| compound | space group | case | measured | theory | remark | result |
|---|---|---|---|---|---|---|
| ordered Sn0.5Si3.5GeC3 | Pm | substitutional Fe impurity at the Si site (site 6 of 7), 7.14% Fe | - | DFT-PBEsol | doubtful: the cells may differ in a second way, such as a distortion that only some of them made, so their differences needn't come from the stated change | M_tot per cell 2.505 Bohr magnetons; maximum site-projected spin moment 1.854 Bohr magnetons |
| K2Mg5Sn3 | I4/mmm | - | - | DFT-PBE | - | mean density of states in a window of roughly ±0.4 eV centred on E_F 0.256 states/eV per atom |
| ordered Sn0.5Ge0.5Se | P21/m | two-dimensional (2D) nanosheet, 3 layers | - | SCAN | - | harmonic average of the effective mass of holes over crystal directions 0.253 m₀ |
| Zr3VN4 | Cmmm | - | - | DFT-r2SCAN | doubtful: it includes the strain energy of another functional's geometry | E_f -1.7 eV/atom |
| InGa2Sb3(010) | Imm2 | 13.5 Å film | - | PBE+D3(BJ) | - | ionization potential 4.5 eV |
| γ''-Ni3Nb(100) | - | 7.3 Å film | - | DFT-r2SCAN | - | mean density of states in a window of roughly ±0.2 eV centred on E_F 1.015 states/eV per atom |
| Ge2Sb2Te5(010) | Cm | 6.1 Å film | - | DFT-PBEsol | doubtful: it includes the strain energy of another functional's geometry | surface energy γ 0.2 J m⁻² |
| NaMnAs | P4/nmm | neutral Na vacancy, 24-atom cell, from the pure elements | - | MACE-MPA-0 (machine-learned potential) | - | E_form 0.8 eV |
| ordered Ta0.25Nb0.75O2 | C2/m | - | - | DFT-PBE | - | E_f -2.6 eV/atom |
| InN | F-43m | - | band gap = 0.61 eV (zincblende, direct) | DFT-HSE06 | - | theoretical energy gap 0.5 eV |
| InS | P-6m2 | sheet, 2 layers | bulk InS (β, orthorhombic, Pnnm): band gap = 2.07 eV (indirect) | DFT (LDA) | - | theoretical energy gap 1.2 eV |
| Zr2TiGeO8 | Cm | N substituting for O (site 6 of 8), 6.25% N | - | DFT-PBEsol | - | M_tot per cell 1 Bohr magnetons; maximum site-projected spin moment 0.481 Bohr magnetons |
| GaAl2Sb2As | Imm2 | (100) surface, 6.4 Å film | - | DFT-PBE | - | electron affinity χ 4.8 eV |
| ordered In0.5Ga0.5N | Pm | - | - | SevenNet-0 (machine-learned potential) | - | E_f -0.2 eV/atom |
| PtPdSi(100) | I-4m2 | 10.2 Å film | - | MACE-MPA-0 (machine-learned potential) | doubtful | surface energy γ 1.3 J m⁻² |
| willemite-II Si3N4 | I-43d | - | Si3N4 (P63/m): volume = 10.39 Å³/atom (150 K, diffraction) | DFT-PBEsol | - | average volume per atom 10 Å³/atom |